Nb2Se (C2/m) / r²SCAN / mean atomic volume: 20.3 Å³ per atom
Tl23Hg(P2O7)6 (P1) / r²SCAN / mean atomic volume: 17.1 Å³ per atom
Mg2ZnN2 (P63/mmc) / r²SCAN / mean atomic volume: 13.7 Å³ per atom
Cs2InGaF6 (R-3m) / r²SCAN / mean atomic volume: 20.8 Å³ per atom
As2O5 (C2/c) / r2SCAN+rVV10 / mean atomic volume: 10.8 Å³ per atom [measured: As2O5 (P212121): volume = 12.07 Å³/atom (diffraction)]
Ta4Mo2Re2O23 (R32) / r2SCAN+rVV10 / mean atomic volume: 13.8 Å³ per atom
Pd12Cu3Sb4 (I-43d) / r²SCAN / mean atomic volume: 15.8 Å³ per atom
NiMnAl2O6 (R3) / r2SCAN+U / mean atomic volume: 9.0 Å³ per atom
FeMoO4 (iron(II) molybdate) (P2/c) / r2SCAN+U / mean atomic volume: 11.1 Å³ per atom
CrTi2NbN4 (Cmmm) / r²SCAN / mean atomic volume: 9.7 Å³ per atom
Li3Ca3Nd3Mg17Zn3 (R3m), NM calculation / r²SCAN / mean atomic volume: 24.1 Å³ per atom
Bi16AuZr15O56 (P1) / r²SCAN / mean atomic volume: 14.8 Å³ per atom
Th2O2S (P-3m1) / r²SCAN / mean atomic volume: 18.2 Å³ per atom
AlV3Mo6S18 (P63/mmc) / r²SCAN / mean atomic volume: 17.7 Å³ per atom
RbCuTe (P63/mmc) / r²SCAN / mean atomic volume: 31.0 Å³ per atom
V2O5 (P4/n), no spin / r2SCAN+U / mean atomic volume: 12.6 Å³ per atom [measured: V2O5 (Pmmn): volume = 12.91 Å³/atom (diffraction)]
Zn5Al9 (R-3m) / r²SCAN / mean atomic volume: 15.4 Å³ per atom
Ba8Cu4(AsO4)7(PO4) (Pm) / r2SCAN+U / mean atomic volume: 17.1 Å³ per atom
Mg3HgO2F4 (C2/m) / HSE06 / mean atomic volume: 14.7 Å³ per atom
AgPH2 (P3121) / r²SCAN / mean atomic volume: 16.5 Å³ per atom
CsPt4Ga3 (P4/mmm) / r2SCAN+rVV10 / mean atomic volume: 21.3 Å³ per atom
Ba7SnV16O40(SeO3)8 (Pm) / r²SCAN / mean atomic volume: 14.1 Å³ per atom
Hf3N4 (hafnium(IV) nitride) (Pnma) / r²SCAN / mean atomic volume: 11.8 Å³ per atom [measured: Hf3N4 (I-43d): volume = 10.75 Å³/atom (diffraction)]
Ir2GaAs (Pmn21) / r2SCAN+rVV10 / mean atomic volume: 15.5 Å³ per atom